First-principles data

corundum-type Rh2O3(0001) slab, film thickness 9.4 Å / DFT-PBE / IP: 4.97 eV
In1 S1 (P63/mmc), freestanding sheet, 2-layer / HSE06@PBE / IP: 6.59 eV
Ge4 Se1 Te3, freestanding sheet / DFT-HSE06 / IP: 4.59 eV
Al1 Ga1 N2, film, in (100) orientation,, ~10 Å thick ({11-20} of the parent hexagonal lattice), outermost Al replaced by Sb / PBE+D3 / IP: 5.13 eV
As2 Se3 (R-3m), freestanding sheet, layer count 1 / PBE+D3 / IP: 5.35 eV
In2 S1 Se1 (R3m), freestanding sheet, layer count 1 / HSE06@PBE (remark: doubtful) / IP: 6.57 eV
N4 Na1 Sc1 Zn4(100) slab (P2/m), film thickness 17.3 Å / DFT-PBE / IP: 3.38 eV
wurtzite CdS(11-20) slab (P63mc), film thickness 6.2 Å / PBEsol+D3 / IP: 5.99 eV; vs experiment: CdS (P63mc): ionisation energy = 7.26 eV (photoemission)
wurtzite InAs(11-20) slab (P63mc), film thickness 8.6 Å / DFT-r2SCAN / IP: 5.34 eV; vs experiment: InAs (F-43m): ionisation energy = 5.3 eV (photoemission threshold)
Mg1 O2 Zn1(11-20) slab (P3m1), film thickness 8.2 Å / DFT-PBEsol / IP: 5.76 eV
S2 Se1 Zn3(11-20) slab (P3m1), film thickness 3.9 Å / DFT-PBEsol / IP: 5.98 eV
MgZrO3 (R3c), (11-20) surface, 5.3 Å film / HSE06@PBE / IP: 7.52 eV
Ga2 P1 Sb1(11-20) slab (P3m1), film thickness 6.1 Å / DFT-PBEsol / IP: 5.03 eV
KTlCl2 (P-3m1), (10-10) surface, 7.5 Å film / PBE+D4 / IP: 6.08 eV
Ca1 Ge1 Sr1(001) slab (Pnma), film thickness 18.4 Å / PBEsol+D3(BJ) / IP: 1.65 eV
Ba2YTaO6 (Fm-3m), (110) surface, 11.9 Å film / DFT-PBE / IP: 5.22 eV
Cl1 Cr1 O1 (Pmmn), freestanding sheet, 2-layer / r2SCAN+rVV10 / IP: 6.41 eV
baddeleyite-type TiO2 (P21/c), (010) surface, 4.9 Å film / DFT-PBEsol / IP: 6.69 eV; vs experiment: TiO2 (anatase, I41/amd): ionisation energy = 7.3 eV (valence band maximum relative to vacuum)
SnPb2Ge3Se6, sheet / DFT-PBE (remark: doubtful) / IP: 5.21 eV
K1 La1 O6 Ti2(100) slab (I-42m), film thickness 5.5 Å / DFT-PBEsol / IP: 5.13 eV
NaSbO2 (C2/c), (001) surface, 6.6 Å film / DFT-PBEsol / IP: 4.77 eV
zinc-blende SiGe (F-43m), (110) surface, 7.9 Å film, hydrogen-capped / PW91 / IP: 4.63 eV
Al4 Ga1 P5(11-20) slab (R3m), film thickness 7.8 Å / DFT-HSE06 / IP: 6.17 eV
Mg1 S5 Zn4(100) slab (I-4), film thickness 12.8 Å / DFT-PBE / IP: 6.02 eV